* Al2O3 [R-3], -3% biaxial strain in the (0001) plane: hybrid DFT (HSE06) calculated band gap 8.06 eV; vs experiment: unstrained Al2O3 (hR10, R-3c): band gap 8.7 eV (ceramic, >99% purity)
* Re<sub>2</sub>AuCuO<sub>8</sub> [I-4, No. 82]: hybrid DFT (HSE06) calculated band gap 1.89 eV
* PtSnS<sub>4</sub> [P2/m, No. 10], under biaxial strain of +1% in the (100) plane: DFT (PBE) calculated band gap 0.57 eV
* GeBi<sub>4</sub>Te<sub>7</sub> [P-3m1, No. 164]: HSE06@PBE calculated band gap 0.66 eV; vs experiment: band gap 0.17 eV (layered, alternating Bi2Te3 quintuple and GeBi2Te4 septuple layers, PbBi4Te7 type, single crystal, 23 K, ARPES)
* ordered Sn<sub>0.5</sub>Ge<sub>0.5</sub>S<sub>0.5</sub>Se<sub>0.5</sub> [Pmc2<sub>1</sub>, No. 26]: r2SCAN+rVV10 calculated band gap 0.62 eV
* ordered HfSn<sub>0.5</sub>Si<sub>0.5</sub>O<sub>4</sub> [I-4m2, No. 119], under biaxial strain of -3% in the (110) plane: DFT (PBE) calculated band gap 3.92 eV
* cupric oxide (CuO), isolated sheet: HSEsol calculated band gap 0.00 eV
* ordered InGa<sub>0.5</sub>Al<sub>0.5</sub>O<sub>3</sub> [Cm, No. 8], [100], [010] shear strain component = +4.5%: HSE06@PBE calculated band gap 2.99 eV
* TiAl<sub>2</sub>BaO<sub>6</sub> [Imm2, No. 44], at the lattice parameters of BaAl<sub>2</sub>ZrO<sub>6</sub>: DFT (LDA) calculated band gap 2.04 eV
* ordered Hg<sub>0.5</sub>Mg<sub>0.5</sub>S [P3m1, No. 156]: DFT (PBE) calculated band gap 0.83 eV
* nickel oxide (NiO) [P4<sub>2</sub>/mmc, No. 131]: PBE0 calculated band gap 3.07 eV; vs experiment: NiO (rock salt, Fm-3m): band gap 3.7 eV
* GaCuI<sub>4</sub> [I-4, No. 82], (001) biaxial strain, ε<sub>∥</sub> = +2.25%, ε<sub>⊥</sub> = 0: HSEsol calculated band gap 2.89 eV
* InPbI3 [Cmcm]: DFT (r2SCAN) calculated band gap 2.21 eV
* InScYN<sub>3</sub> [P3m1, No. 156]: AM05 calculated band gap 1.09 eV
* cubic perovskite strontium titanate, uniaxial strain ε = -1.5% along [001]: GW (G₀W₀@PBE) calculated band gap 3.29 eV; vs experiment: unstrained SrTiO3 (Pm-3m): band gap 3.2 eV (bulk)
* titanium dioxide (TiO<sub>2</sub>) [Pa-3, No. 205], at the lattice parameters of SnO<sub>2</sub>: hybrid DFT (HSE06) calculated band gap 2.47 eV; vs experiment: unstrained TiO2 (phase not stated): band gap 3.0 eV (298 K)
* YTlS<sub>2</sub> [R-3m, No. 166]: DFT (PBE) calculated band gap 1.45 eV
* WHf3O8 [Cmmm], on the lattice of WTi3O8: DFT (PBEsol) calculated band gap 0.00 eV
* zinc-blende ZnO: hybrid DFT (HSE06) calculated band gap 2.30 eV; vs experiment: band gap 3.27 eV (zinc blende)
* Sn<sub>5</sub>C [P3m1, No. 156]: SCAN calculated band gap 0.00 eV
* Zr<sub>2</sub>HfSiO<sub>8</sub> [Cmm2, No. 35]: HSEsol calculated band gap 4.06 eV
* SnSb<sub>2</sub>Te<sub>4</sub>, isolated sheet, uniaxial strain of +6% in the sheet plane, transverse to the shortest primitive vector, no Poisson relaxation: PBE0@PBE calculated band gap 0.95 eV
* SnSi3C4 [P-43m], +1% biaxial strain in the (111) plane: DFT (PBEsol) calculated band gap 1.63 eV
* NbTaO<sub>5</sub> [Pmc2<sub>1</sub>, No. 26]: DFT (r2SCAN) calculated band gap 3.14 eV